[PET-OMAD-S (machine-learned potential)] ordered Sc0.25Ga0.25Al0.5N [Cmmm] (remark: without LO-TO splitting): highest zone-center phonon = 736 cm-1
[DFT-PBEsol] ordered K0.5Li0.5CuBr2 [I222], +1% uniaxial deformation along [010], cell otherwise fixed (remark: without LO-TO splitting): highest zone-center phonon = 304 cm-1
[DFT-PBEsol] SeSr6Te5 [C2/m] (remark: without LO-TO splitting): highest zone-center phonon = 152 cm-1
[rVV10] α-SeSn [Pnma], shear strain of +6.75% between the [010] and [100] directions (remark: without LO-TO splitting): highest zone-center phonon = 174 cm-1
[DFT-PBEsol] Cu6Se8TaV [P-4m2] (remark: without LO-TO splitting): highest zone-center phonon = 351 cm-1
[DFT-r2SCAN] ordered In0.75Ga0.25P0.75As0.25 [Cm] (remark: without LO-TO splitting): highest zone-center phonon = 350 cm-1
[optB88-vdW] HgTe [P3221] (remark: without LO-TO splitting): highest zone-center phonon = 156 cm-1 [experimental value: HgTe (zinc blende, F-43m): highest zone-centre phonon 116 cm⁻¹ (film, 1.5 K, resonant Raman scattering)]
[DFT-PBEsol] AcCsF4 [P4/mmm], uniaxially strained by +2% along [001] (remark: without LO-TO splitting): highest zone-center phonon = 344 cm-1
[SevenNet-l3i5 (machine-learned potential)] ScPd5Sb [P4/mmm] (remark: without LO-TO splitting): highest zone-center phonon = 234 cm-1
[PET-MAD-S 1.6 (machine-learned potential)] K2TiO3 [Imm2] (remark: without LO-TO splitting): highest zone-center phonon = 831 cm-1
[SevenNet-0 (machine-learned potential)] IrPt10Rh [I4/mmm] (remark: without LO-TO splitting): highest zone-center phonon = 161 cm-1
[MACE-MPA-0 (machine-learned potential)] AsMn5 [Cmmm] (remark: without LO-TO splitting): highest zone-center phonon = 209 cm-1
[DFT-HSE06] NiSiTa [F-43m], 10 GPa (remark: without LO-TO splitting): highest zone-center phonon = 339 cm-1
[DFT-PBEsol] Ir2MgSc3 [P4/mmm] (remark: without LO-TO splitting): highest zone-center phonon = 320 cm-1
[DFT (LDA)] AgIO3 [R3m] (remark: without LO-TO splitting): highest zone-center phonon = 555 cm-1
[DFT-r2SCAN] BFe [Cmcm], shear strain of +2.25% between the [100] and [001] directions (remark: without LO-TO splitting): highest zone-center phonon = 820 cm-1